| Crystal | Symmetry | System | Theory | Remark | Result | measured |
|---|---|---|---|---|---|---|
| Tl4Br3At | Cmmm, no. 65 | Zn at the Tl position (next to 2 At and 4 Br), 1/16 substitution | hybrid DFT (HSE06) | - | calculated widest gap near the Fermi level 1.191 eV; calculated gap between filled and empty levels 1.044 eV; net spin moment of the cell 1 μB; largest spin moment on one atom 0.400 μB | - |
| Th2NAsO | P3m1, no. 156 | - | DD-RSH-CAM | - | calculated widest gap near the Fermi level 1.578 eV; calculated gap between filled and empty levels 1.578 eV | - |
| ordered PbS0.4Se0.6 | C2/m, no. 12 | - | hybrid DFT (HSE06) | - | calculated widest gap near the Fermi level 0.659 eV; calculated gap between filled and empty levels 0.659 eV | - |
| AgAuK2O4 | Amm2, no. 38 | neutral O vacancy defect (site 1 of 2), 32-atom supercell | DFT (r2SCAN) | - | calculated widest gap near the Fermi level 0.938 eV; calculated gap between filled and empty levels 0.938 eV | - |
| indium monotelluride | C2/m, no. 12 | neutral Te vacancy defect (site 2 of 3), 36-atom supercell | optB88-vdW | - | calculated widest gap near the Fermi level 0.484 eV; calculated gap between filled and empty levels 0.484 eV | undoped InTe (tetragonal TlSe-type, I4/mcm): band gap 0.4 eV (77 K, scanning tunnelling spectroscopy) |
| 3R beta-CuCNS | R3m, no. 160 | Sb at the C position, 1/8 substitution | PBE0-1/3 | doubtful | calculated widest gap near the Fermi level 2.709 eV | undoped CuCNS (beta, hexagonal (rhombohedral), R3m): band gap 3.6 eV (powder, UV-visible absorption) |
| ordered Ru2Ge1.5Si1.5 | C2, no. 5 | neutral Si antisite on the Ru site (site 3 of 5), 40-atom supercell | hybrid DFT (HSE06) | - | calculated widest gap near the Fermi level 0.231 eV; calculated gap between filled and empty levels 0.231 eV | - |
| 15R-zinc sulfide | - | - | hybrid DFT (HSE06) | - | calculated widest gap near the Fermi level 3.450 eV; calculated gap between filled and empty levels 3.450 eV | ZnS (zincblende, F-43m): band gap 3.8 eV (direct) |